Compound & Symmetry & Case & Method & Remark & Result & expt. \\
\hline
hexagonal ZrVN$_2$ & P-6m2 & - & MACE-MPA-0 (machine-learned potential) & - & E$_f$ -1.26 eV per atom & - \\
orthorhombic copper gallium oxide & Cmmm & - & SevenNet-l3i5 (machine-learned potential) & without LO-TO splitting & highest phonon wavenumber at q = 0 (without LO–TO splitting) 554 cm⁻¹ & CuGaO2 (rhombohedral delafossite, R-3m): highest zone-centre phonon = 729 cm⁻¹ (Raman spectroscopy) \\
trigonal magnesium tin nitride & P3m1 & - & PET-OMat-S (machine-learned potential) & - & compression modulus 111 GPa & - \\
CSi7 & I-42m & - & GFN1-xTB (tight binding) & - & volume per atom 18.7 Å³/atom & - \\
beta-Ge3N4 & P63/m & -1% biaxial strain in the (0001) plane & PET-OMat-S (machine-learned potential) & - & strain energy 3.137 meV/atom; direction-averaged in-plane stress σ$_{ip}$ (positive for tension) -4.008 GPa & - \\
orthorhombic La$_2$LuTaO$_7$ & Cmmm & - & HSE & - & calculated minimum direct band gap 4.441 eV & - \\
hexagonal WCrP2I2 & P-6m2, No. 187 & using the WMoP2I2 cell parameters & GGA-PBE & doubtful & electronic DOS in a window of about ±0.2 eV centered on the Fermi energy 0.687 states/eV per atom & - \\
cubic lanthanum & Im-3m & - & GGA-PBEsol & - & electronic DOS in a window of about ±0.2 eV centered on the Fermi energy 2.768 states/eV per atom; ⟨v$_F$⟩ 3.151 10⁵ m/s & - \\